Computed values

- Mg3Au4Zn in P4/mmm: PBEsol volume 17 Å³/atom
- 1T-HfS2 in P-3m1, -0.75% uniaxial strain along [11-20]: PET-OMat-S+D3(BJ) (machine-learned potential) volume 21 Å³/atom
- Ge1 O8 Sn3 in P-4m2: r2SCAN volume 13 Å³/atom
- Hf3 S8 W1 in P-6m2: optB88-vdW volume 21 Å³/atom
- C3 N3 Nb4 Ta2 in P3m1: rMS-RPBEl volume 11 Å³/atom
- KTiF2Cl2 in P4/mmm: SevenNet-0 (machine-learned potential) volume 22 Å³/atom
- Cd2 Mg2 S1 Se1 Te2 in Amm2: r2SCAN volume 30 Å³/atom
- Ba1 Ge1 Zn1 in P6₃/mmc, +2.4% biaxial strain in the (0001) plane: HSEsol volume 28 Å³/atom; vs lab value: unstrained Ba1 Ge1 Zn1 (P63/mmc): volume = 27.68 Å³/atom (diffraction)
- C1 Hf2 N2 Zr1 in P3m1, +3% uniaxial strain along [11-20]: SevenNet-l3i5 (machine-learned potential) volume 12 Å³/atom
- Cd3 Pb1 Se1 Te3 in R3m: LDA volume 34 Å³/atom
- LaScIn2N4 in Cmmm: LDA volume 13 Å³/atom
- Al1 Cl1 S1 in P3m1: LDA volume 22 Å³/atom
- Fe1 Li1 O6 Zr2 in R3: rigid-ion Morse (force field) volume 12 Å³/atom
- RbMg3ZnPAs2 in Pmm2: optB88-vdW volume 25 Å³/atom
- Ca4 Cu1 Zn1 in P4/mmm: LDA volume 27 Å³/atom
- C1 In2 O1 Ti4 in P-3m1: PBEsol volume 14 Å³/atom